First-principles data

Q: What does r²SCAN give for CuO (cupric oxide) (P4_2/mmc) (under uniaxial strain of +1% in the [110] direction)?
A: The volume is 10.7 Å³/atom.
In experiments on unstrained CuO (C2/c), the volume is 10.13 Å³/atom (diffraction).

Q: What does PET-OMat-S (machine-learned potential) give for the silver indium vanadium oxide AgInV2O6 (P4/mmm)?
A: The volume is 11.5 Å³/atom.

Task: estimate the PBE result for GeSc2SeTe3 (Imm2).
Answer: volume 28.1 Å³/atom

Q: What does PET-OMat-S (machine-learned potential) give for Ba2OS (R-3m)?
A: The volume is 27.4 Å³/atom.

Task: estimate the PBEsol result for the platinum silver hydride PtAg2H2 (Immm) (under uniaxial strain of +1.5% in the [010] direction).
Answer: volume 11.4 Å³/atom

Q: What does PET-OMat-S+D3(BJ) (machine-learned potential) give for Ga2PAs (P3m1) (+0.8% uniaxial strain along [0001])?
A: The volume is 21.7 Å³/atom.

Q: What does PET-OMat-S (machine-learned potential) give for the magnesium lutetium sulfide MgLu2S4 (Fd-3m) ((001) plane strained biaxially by +3.6%)?
A: The volume is 24.2 Å³/atom.
Experiment gives unstrained MgLu2S4 (Fd-3m) a volume of 23.44 Å³/atom (diffraction).

Task: estimate the PBE result for Ag2Se (silver selenide) (Fm-3m) ((001) plane strained biaxially by +1.2%).
Answer: volume 22.3 Å³/atom
As measured, unstrained Ag2Se (P212121) has a volume of 19.80 Å³/atom (diffraction).

Task: estimate the MACE-MPA-0+D3(BJ) (machine-learned potential) result for Mo2S3Te (P-6m2).
Answer: volume 19.0 Å³/atom

Task: estimate the MACE-MPA-0 (machine-learned potential) result for the lanthanum yttrium scandium oxide LaYSc2O6 (P-3m1) ((10-10) plane strained biaxially by +2%).
Answer: volume 14.8 Å³/atom

Task: estimate the PET-MAD-S 1.6 (machine-learned potential) result for double perovskite NbScBa2O6 (Fm-3m).
Answer: volume 14.0 Å³/atom

Q: What does PBEsol give for the rubidium magnesium scandium arsenide RbMg4ScAs4 (P2/m)?
A: The volume is 23.3 Å³/atom.

Q: What does PET-OMAD-S (machine-learned potential) give for the magnesium zinc oxide MgZn2O3 (Imm2) ((001) plane strained biaxially by +1.6%)?
A: The volume is 11.9 Å³/atom.

Task: estimate the MACE-MPA-0 (machine-learned potential) result for Mg2AsI (R3m) (under uniaxial strain of +1.5% in the [11-20] direction).
Answer: volume 32.3 Å³/atom

Task: estimate the MACE-MPA-0 (machine-learned potential) result for the Pd-Pt compound Pd2Pt3 (R-3m).
Answer: volume 15.5 Å³/atom

Task: estimate the GFN1-xTB (tight binding) result for the silver copper chloride AgCuCl2 (R-3m) (pressure: 4 GPa).
Answer: volume 18.0 Å³/atom